Within WC, RuAl₂ [No. 139] (under uniaxial strain of +2% in the [110] direction) is found to have a V/N of 14.0 Å³/atom.

AuBe5-type LuCu₅ was studied in LDA+SOC, where its V/N equals 12.9 Å³/atom.

Rh₃Pt₅ [No. 119] was studied in DFT (r2SCAN), where its V/N equals 14.7 Å³/atom.

Within DFT (r2SCAN), Cu8Ge [I4/mmm] (-0.5% biaxial strain in the (001) plane) is found to have a V/N of 11.8 Å³/atom.

Within GFN1-xTB (tight binding), ZrTi₅S₈ [No. 65] (under uniaxial strain of -1.5% in the [001] direction) is found to have a V/N of 17.2 Å³/atom.

Within rev-vdW-DF2, CdI2-type VTe₂ is found to have a V/N of 24.7 Å³/atom. When VTe2 (C2/m) is measured, the volume is 24.47 Å³/atom (diffraction).

Within r2SCAN+D3(BJ), Ta₃MoSe₈ [No. 44] (under uniaxial strain of -0.5% in the [100] direction) is found to have a V/N of 21.7 Å³/atom.

In4As3Sb [P-4m2] was studied in DFT (r2SCAN), where its V/N equals 30.2 Å³/atom.